PBE+D3(BJ) run on ZnCd3S4 (space group Cm), +2% uniaxial strain along [001] finished: volume = 24.0 Å³/atom
GGA-PBEsol run on NaTaSe3 (space group #161) finished: volume = 23.8 Å³/atom
rev-vdW-DF2 run on PtNi7Si8 (space group #8), 5 GPa finished: volume = 12.2 Å³/atom
MACE-MPA-0 (machine-learned potential) run on PbSi7C8 (space group #156) finished: volume = 11.5 Å³/atom
MACE-MPA-0 (machine-learned potential) run on CoNiGeSi (space group #11), +1% equibiaxial strain in (010) finished: volume = 12.7 Å³/atom
r²SCAN run on SrN2 (space group #139) finished: volume = 15.2 Å³/atom
GGA-PBE run on AgBiCrMoO8 (space group #82) finished: volume = 13.5 Å³/atom
GGA-PBEsol run on Ag2PdSn (space group #6), under uniaxial strain of +1.6% in the [100] direction finished: volume = 17.4 Å³/atom
DFT-LDA run on MoN (space group I4/mmm) finished: volume = 11.1 Å³/atom [experiment: MoN (P63mc): volume = 10.01 Å³/atom (diffraction)]
rev-vdW-DF2 run on SbB3N4 (space group #25) finished: volume = 13.3 Å³/atom
MACE-MPA-0 (machine-learned potential) run on Hf3SnO8 (space group #115) finished: volume = 11.4 Å³/atom
rev-vdW-DF2 run on 2H-MoTe2 (space group #194) finished: volume = 25.4 Å³/atom [experiment: volume = 24.96 Å³/atom (diffraction)]
GFN1-xTB (tight binding) run on Al6P5As (space group #115) finished: volume = 21.5 Å³/atom
PBE+D3(BJ) run on PbZrN2 (space group #156), 1.5 GPa finished: volume = 18.9 Å³/atom
PBE+D3(BJ) run on In3GaSe3S (space group #156), -0.75% equibiaxial strain in (0001) finished: volume = 27.2 Å³/atom
SevenNet-0 (machine-learned potential) run on Ba2HfRuO6 (space group P4/mmm), -1.6% biaxial strain in the (001) plane (remark: not the ground state) finished: volume = 13.9 Å³/atom